DFT results

According to r2SCAN+rVV10, CaO3Pd in R-3, No. 148 has a crystal density of 5.20 g/cm³, an energy relative to competing phases of 78 meV per atom and a cohesive energy of 4.71 eV atom⁻¹.
According to HSE06, Ba2AuN in P63/mmc has a calculated band gap of 1.09 eV.
According to r²SCAN, a (101) slab of Cu2GaInTe4 in I-4, No. 82 has a surface formation energy of 0.40 J m-2.
At the r²SCAN level, BLi3N2 in R-3m, No. 166 shows a formation enthalpy of -0.90 eV atom⁻¹. Experimentally, BLi3N2 (P42/mnm) has a formation enthalpy of -534.5 kJ/mol, or -0.9233 eV/atom (high-temperature oxide melt drop solution calorimetry).